DFT results

Calculations on U2SOTe2 (P21/m) (2 + 2 superlattice) with r²SCAN (remark: doubtful: the cell isn't fully relaxed) yield a largest local magnetic moment (spin contribution) of 2.168 μ_B. With OFR2, we obtain for CuSrBaO₃ (Pmmm, orthorhombic) (1/1 SL) (remark: doubtful) a largest local magnetic moment (spin contribution) of 0.128 μ_B. Calculations on AmLaI₆ (P6̄, hexagonal) (1/1 SL) with BLYP+U+SOC yield a largest local magnetic moment (spin contribution) of 5.642 μ_B and a magnitude of the largest atomic orbital magnetic moment of 2.322 μ_B. Calculations on CrCu₂SbTe₄ (R3̄m, rhombohedral) (2/2 SL) with r²SCAN yield a largest local magnetic moment (spin contribution) of 3.400 μ_B. With HSE06, we obtain for PtMnSe₂S₂ (P2/m, monoclinic) (4/4 SL) a largest local magnetic moment (spin contribution) of 3.677 μ_B. With GGA-PBEsol, we obtain for AmOCl (P4/nmm, tetragonal) a largest local magnetic moment (spin contribution) of 6.012 μ_B. With HSE06+D3(BJ), we obtain for TiHfI₅Br (Cm, monoclinic) (1/1 SL) (remark: doubtful) a largest local magnetic moment (spin contribution) of 1.398 μ_B. Calculations on Mn₂WCrO₈ (C2/m, monoclinic) (2/2 SL) with GGA-PBEsol yield a largest local magnetic moment (spin contribution) of 4.094 μ_B. With HSE06, we obtain for alpha-MnSe (Fm3̄m, cubic) (remark: not the ground state) a largest local magnetic moment (spin contribution) of 4.567 μ_B. Calculations on Sr2MnZnO2S2 (P3m1) with HSE06 yield a largest local magnetic moment (spin contribution) of 4.448 μ_B and a median energy of optical transitions of 8.245 eV. Calculations on a 2D sheet of FeCl₂ with HSEsol yield a largest local magnetic moment (spin contribution) of 3.643 μ_B. Calculations on Ti2AgAu (Pmm2) (1 + 1 superlattice) with LDA (VWN) (remark: doubtful: the result may owe much to the strain of another method's geometry) yield a largest local magnetic moment (spin contribution) of 0.409 μ_B. With SOGGA, we obtain for MnCsBr₃ (P6₃/mmc, hexagonal) (remark: not the ground state) a largest local magnetic moment (spin contribution) of 4.366 μ_B. Experiment gives it an ordered moment of 3.3 μB (for Mn, extrapolated to 0 K, by neutron scattering). With HSE03, we obtain for CoIr₂MgC (P4/mmm, tetragonal) (remark: doubtful) a largest local magnetic moment (spin contribution) of 1.862 μ_B. Calculations on Na2ZnFeF6 (C2/m) (1 + 1 superlattice) with HSE06 yield a largest local magnetic moment (spin contribution) of 3.728 μ_B. Calculations on MoY₂O₂ (I4/mmm, tetragonal) with PBEsol+SOC yield a largest local magnetic moment (spin contribution) of 2.829 μ_B and a magnitude of the largest atomic orbital magnetic moment of 0.019 μ_B. With HSE06, we obtain for ZnMnSr₂O₂SeS (P3m1, trigonal) (2/2 SL) a largest local magnetic moment (spin contribution) of 4.448 μ_B and a median energy of optical transitions of 7.820 eV. Calculations on FeLaO₃ (Pm3̄m, cubic) with HSE06 yield a largest local magnetic moment (spin contribution) of 4.251 μ_B. Experimentally, FeLaO3 (orthorhombic perovskite, Pnma) has an ordered moment of 4.6 μB (for Fe). With GGA-PBEsol, we obtain for MnRb₂Br₄ (I4/mmm, tetragonal) (remark: not the ground state) a largest local magnetic moment (spin contribution) of 4.397 μ_B, a magneto-crystalline anisotropy energy per atom (positive values indicate an easy axis) of -0.020 meV atom⁻¹, a magnetocrystalline anisotropy energy density (positive for an easy axis) of -0.097 MJ/m³ and an atomic orbital magnetic moment (most magnetic element) of 0.009 μ_B. Calculations on FeMn₃Nb₂Ta₂ (Pmm2, orthorhombic) (4/4 SL) with GGA-PBEsol (remark: doubtful: differences from other cells or methods may come from unequal k-meshes, smearings or other settings) yield a largest local magnetic moment (spin contribution) of 0.908 μ_B. Calculations on VHfSe₄ (P3̄m1, trigonal) (1/1 SL) with HSE06+D3(BJ) yield a largest local magnetic moment (spin contribution) of 1.364 μ_B. Calculations on AgCeOS (P4/nmm, tetragonal) with GGA-PBEsol yield a largest local magnetic moment (spin contribution) of 0.824 μ_B. With LDA+U, we obtain for Am2O2BrCl (P4mm) (1 + 1 superlattice) a largest local magnetic moment (spin contribution) of 6.098 μ_B. Calculations on wolframite-type MoMnO₄ with SCAN (remark: not the ground state) yield a largest local magnetic moment (spin contribution) of 4.386 μ_B.